Task: estimate the r²SCAN+rVV10 result for K2Zn(CN)4 (Fd-3m).
Answer: volume 22 Å³ per atom
In experiments on it, the volume is 22.41 Å³/atom (diffraction).

Q: What does r²SCAN+rVV10 give for HoPt₃ (Pm-3m)?
A: The volume is 17 Å³ per atom.
As measured, HoPt3 (Pm-3m) has a volume of 16.78 Å³/atom (diffraction).

Task: estimate the rev-vdW-DF2 result for KSb₅S₈ (Pc).
Answer: volume 26 Å³ per atom

Q: What does LDA give for FeB-type LaSi?
A: The volume is 24 Å³ per atom.
When LaSi (Pnma) is measured, the volume is 25.16 Å³/atom (diffraction).

Q: What does optB86b-vdW give for hexagonal La₂O₂S (P-3m1)?
A: The volume is 20 Å³ per atom.
Experiment gives it a volume of 19.70 Å³/atom (diffraction).

Task: estimate the r²SCAN+D3 result for CeRh₃ (Pm-3m).
Answer: volume 16 Å³ per atom
Experiment gives it a volume of 16.28 Å³/atom (diffraction).

Task: estimate the optB88-vdW result for Ni3Si (Pm-3m).
Answer: volume 11 Å³ per atom

Q: What does MS2 give for low-temperature argyrodite Ag₈SnSe₆ (remark: it relaxed far from the starting structure)?
A: The volume is 23 Å³ per atom.
As measured, Ag8SnSe6 (Pmn21) has a volume of 22.80 Å³/atom (diffraction).

Q: What does PBEsol give for BaSnS2 (P21/c)?
A: The volume is 28 Å³ per atom.
Experiment gives BaSnS2 (P21/c) a volume of 28.57 Å³/atom (diffraction).

Q: What does PBE+U give for marcasite FeTe2 (Pnnm)?
A: The volume is 27 Å³ per atom.
When FeTe2 (Pnnm) is measured, the volume is 21.44 Å³/atom (diffraction).

Task: estimate the r²SCAN+rVV10 result for LaPO4 (P21/c).
Answer: volume 13 Å³ per atom
In the lab, it shows a volume of 12.66 Å³/atom (diffraction).

Q: What does optB86b-vdW give for Cs₂HgSn₃Se₈ (P2₁2₁2₁)?
A: The volume is 33 Å³ per atom.
As measured, it has a volume of 33.20 Å³/atom (293 K, diffraction).

Task: estimate the HSE06+D3 result for cyanospinel K₂Hg(CN)₄.
Answer: volume 23 Å³ per atom
Experimentally, it has a volume of 23.61 Å³/atom (diffraction).

Task: estimate the r²SCAN-L result for CoP₂ (P2₁/c).
Answer: volume 13 Å³ per atom

Task: estimate the r²SCAN+D4 result for 1T-VSe₂.
Answer: volume 21 Å³ per atom

Task: estimate the PBE0 result for Cr₂GaC (P6₃/mmc).
Answer: volume 12 Å³ per atom

Task: estimate the RPBE result for TmAu₃ (Pmmn).
Answer: volume 20 Å³ per atom
In the lab, it shows a volume of 18.83 Å³/atom (diffraction).

Task: estimate the optB88-vdW result for Tl₃AsSe₃ (R3m).
Answer: volume 30 Å³ per atom
In experiments on it, the volume is 28.50 Å³/atom (diffraction).

Q: What does HSE06 give for CaV₂O₆ (C2/m) (remark: it relaxed far from the starting structure)?
A: The volume is 15 Å³ per atom.

Q: What does LDA give for LiCu₃TiS₄ (P-43m)?
A: The volume is 17 Å³ per atom.

Q: What does PBE+D3 give for alpha-As₂Te₃ (C2/m)?
A: The volume is 27 Å³ per atom.
When it is measured, the volume is 28.45 Å³/atom (diffraction).

Task: estimate the vdW-DF2 result for LiClO₄ (Pnma).
Answer: volume 12 Å³ per atom
Experimentally, it has a volume of 11.91 Å³/atom (173 K, diffraction).

Task: estimate the r²SCAN+rVV10 result for HgCr₂S₄ (Fd-3m).
Answer: volume 19 Å³ per atom

Task: estimate the r²SCAN+D4 result for TlAgTe2 (I-4m2).
Answer: volume 29 Å³ per atom
In experiments on TlAgTe2 (I-4m2), the volume is 29.23 Å³/atom (diffraction).

Task: estimate the MS2 result for Pd₂Ga (Pnma).
Answer: volume 14 Å³ per atom
In experiments on Pd2Ga (Pnma), the volume is 14.54 Å³/atom (diffraction).

Task: estimate the AM05 result for BaAl₄Se₇ (Pc).
Answer: volume 27 Å³ per atom
When it is measured, the volume is 25.32 Å³/atom (93 K, diffraction).

Q: What does vdW-DF3-opt2 give for C15 NbCo2 (Fd-3m)?
A: The volume is 12 Å³ per atom.
In the lab, it shows a volume of 12.95 Å³/atom (diffraction).

Q: What does B3LYP give for CaZn₂P₂ (P-3m1)?
A: The volume is 20 Å³ per atom.
Experiment gives it a volume of 19.31 Å³/atom (diffraction).

Q: What does r²SCAN+D3 give for rock-salt RbF (Fm-3m)?
A: The volume is 22 Å³ per atom.
As measured, it has a volume of 22.43 Å³/atom (diffraction).

Q: What does r²SCAN give for stephanite (Ag₅SbS₄)?
A: The volume is 21 Å³ per atom.
Measurements on it find a volume of 21.06 Å³/atom (diffraction).

Q: What does r²SCAN+D4 give for chalcopyrite AgGaS2 (I-42d)?
A: The volume is 21 Å³ per atom.
When AgGaS2 (I-42d) is measured, the volume is 21.30 Å³/atom (diffraction).

Q: What does r²SCAN give for Rb2Cu2TiS4 (P42/mcm)?
A: The volume is 23 Å³ per atom.
Experimentally, it has a volume of 22.95 Å³/atom (153 K, diffraction).